We ran HSE12s on CuSe (Pmmn) (on the lattice of CuTe) and found that its density of states within about 0.2 eV of the Fermi energy is 0.453 states/eV per atom.
We ran mBEEF on Sn4NiPd (P4/mmm) (on the lattice of PdAuSn4) and found that its density of states within about 0.2 eV of the Fermi energy is 0.466 states/eV per atom.
When Pd3Ca2Si (R-3m) (+1% biaxial strain in the (11-20) plane) is calculated with optPBE-vdW, the density of states within about 0.2 eV of the Fermi energy is 0.321 states/eV per atom, the energy difference ΔE with respect to the unstrained lattice is 2.076 meV per atom and the mean in-plane stress σ∥ (positive = tensile) is 1.740 GPa.
We ran HSE06 on InWZr2 (P4/mmm) and found that its density of states within about 0.2 eV of the Fermi energy is 0.415 states/eV per atom, its mean Fermi velocity ⟨vF⟩ is 5.218 10⁵ m/s, its shear modulus (VRH average) is 52.92 GPa, its E_VRH is 140.0 GPa, its second-order elastic constant C11 is 223.3 GPa and its second-order elastic constant C12 is 100.4 GPa.
When ZrHfCN (Pmma) is calculated with WC, the density of states within about 0.2 eV of the Fermi energy is 0.410 states/eV per atom.
We ran SCAN on PdBaSi2 (R-3m) and found that its density of states within about 0.2 eV of the Fermi energy is 0.339 states/eV per atom and its mean Fermi velocity ⟨vF⟩ is 5.735 10⁵ m/s.
We ran HSE06 on TiNiCuAl (F-43m) (-0.5% biaxial strain in the (001) plane) and found that its density of states within about 0.2 eV of the Fermi energy is 0.325 states/eV per atom, its mean Fermi velocity ⟨vF⟩ is 4.319 10⁵ m/s, its energy difference ΔE with respect to the unstrained lattice is 0.344 meV per atom and its mean in-plane stress σ∥ (positive = tensile) is -0.833 GPa.
When Lu3N2 (P-3m1) is calculated with r²SCAN+SOC, the density of states within about 0.2 eV of the Fermi energy is 0.291 states/eV per atom.
When C2Si3 (R3m) is calculated with HSE06, the density of states within about 0.2 eV of the Fermi energy is 0.116 states/eV per atom.
We ran HSE06 on Ga2AuPt3Mg4 (C2) and found that its density of states within about 0.2 eV of the Fermi energy is 0.271 states/eV per atom.
When RhGeO4 (Cmmm) (+1% uniaxial strain along [010]) is calculated with LDA, the density of states within about 0.2 eV of the Fermi energy is 0.489 states/eV per atom, the energy difference ΔE with respect to the unstrained lattice is 1.707 meV per atom and the uniaxial stress (+ tensile, − compressive) is 5.343 GPa.
We ran GAM on Zn2Pt4Y3Ca (C2) (on the lattice of CaY3Pt4Cd2) and found that its density of states within about 0.2 eV of the Fermi energy is 0.569 states/eV per atom.
When GaAg3Ca (I4mm) is calculated with r²SCAN, the density of states within about 0.2 eV of the Fermi energy is 0.394 states/eV per atom, the direction-averaged Drude plasma frequency is 5.684 eV, the basal-plane Drude plasma energy ħω_p is 5.606 eV, the intraband plasma frequency ωp (E ∥ c) is 5.839 eV, the direction-averaged resistivity scaling figure of merit (ρ0λ) is 13.05 10⁻¹⁶ Ω m² and the in-plane ρ0 × λ (⊥ c) is 13.16 10⁻¹⁶ Ω m².
We ran PBEsol on CoPt8 (I4/mmm) (remark: doubtful: two programs disagree under PBEsol) and found that its density of states within about 0.2 eV of the Fermi energy is 1.370 states/eV per atom.
When Ti3N (R-3c) is calculated with r²SCAN, the density of states within about 0.2 eV of the Fermi energy is 0.723 states/eV per atom.
When V2HfSSe5 (P3m1) is calculated with r²SCAN+D3(BJ), the density of states within about 0.2 eV of the Fermi energy is 0.396 states/eV per atom, the spin polarization P close to the Fermi level is 79.01 % and the largest atomic spin magnetic moment is 1.373 μB.
When Zr2CN (Pmmn) (on the lattice of Nb2CN) is calculated with LDA, the density of states within about 0.2 eV of the Fermi energy is 0.193 states/eV per atom.
When Ni5PTe2 (I4/mmm) is calculated with r²SCAN+rVV10, the density of states within about 0.2 eV of the Fermi energy is 0.577 states/eV per atom.
When W2MoGeC4 (P3m1) (+0.5% biaxial strain in the (11-20) plane) is calculated with LDA, the density of states within about 0.2 eV of the Fermi energy is 0.527 states/eV per atom.
When In3Cu2 (P-3m1) is calculated with WC, the density of states within about 0.2 eV of the Fermi energy is 0.388 states/eV per atom.
When SnCd4Te5 (R-3m) (on the lattice of Pb4SnTe5) is calculated with r²SCAN, the density of states within about 0.2 eV of the Fermi energy is 0.201 states/eV per atom.
When VTaHf2C4 (Cmmm) (on the lattice of Hf2TaNbC4) is calculated with r²SCAN, the density of states within about 0.2 eV of the Fermi energy is 0.426 states/eV per atom.
We ran r²SCAN on NbTe (P63/mmc) and found that its density of states within about 0.2 eV of the Fermi energy is 0.701 states/eV per atom and its mean Fermi velocity ⟨vF⟩ is 4.601 10⁵ m/s.
We ran LAK on NbW2CN2 (Amm2) and found that its density of states within about 0.2 eV of the Fermi energy is 0.344 states/eV per atom.
We ran HSE06 on IrAg3 (Cmmm) (on the lattice of IrRh3) and found that its density of states within about 0.2 eV of the Fermi energy is 0.485 states/eV per atom and its mean Fermi velocity ⟨vF⟩ is 5.412 10⁵ m/s.
When CaRu2SiP (I4mm) (on the lattice of SrRu2SiP) is calculated with PBEsol, the density of states within about 0.2 eV of the Fermi energy is 0.507 states/eV per atom, the direction-averaged Drude plasma frequency is 4.057 eV, the basal-plane Drude plasma energy ħω_p is 3.868 eV, the intraband plasma frequency ωp (E ∥ c) is 4.410 eV, the direction-averaged resistivity scaling figure of merit (ρ0λ) is 14.70 10⁻¹⁶ Ω m² and the in-plane ρ0 × λ (⊥ c) is 16.05 10⁻¹⁶ Ω m².
We ran vdW-DF3-opt2 on SnRh5 (R32) and found that its density of states within about 0.2 eV of the Fermi energy is 1.644 states/eV per atom.
We ran HISS on RuHf3N4 (Cmmm) (remark: doubtful: the cell's symmetry or starting geometry may have kept it from a lower structure) and found that its density of states within about 0.2 eV of the Fermi energy is 0.313 states/eV per atom.
We ran HSE12s on Ag4Mg2Ca (I4/mmm) (remark: doubtful) and found that its density of states within about 0.2 eV of the Fermi energy is 0.303 states/eV per atom.
We ran r²SCAN+SOC on Al3Cu2Y (P6/mmm) (+3% shear strain between [0001] and [11-20]) and found that its density of states within about 0.2 eV of the Fermi energy is 0.237 states/eV per atom, its energy difference ΔE with respect to the unstrained lattice is 4.022 meV per atom and its shearing stress is 2.612 GPa.
When HfZrSnC (P-6m2) is calculated with BEEF-vdW, the density of states within about 0.2 eV of the Fermi energy is 0.402 states/eV per atom.
Experiment gives Mo (Im-3m) a plasma energy of 7.2 eV (295 K, Drude fit). Experiment gives Mo (Im-3m) a product of resistivity and mean free path of 6.2 10⁻¹⁶ Ω m² (film, 295 K, by Fuchs' model, Fuchs-Sondheimer fit of resistivity against thickness). We ran r²SCAN-L on Mo (Im-3m) and found that its density of states within about 0.2 eV of the Fermi energy is 0.624 states/eV per atom, its mean Fermi velocity ⟨vF⟩ is 7.708 10⁵ m/s, its direction-averaged Drude plasma frequency is 8.421 eV and its direction-averaged resistivity scaling figure of merit (ρ0λ) is 6.206 10⁻¹⁶ Ω m².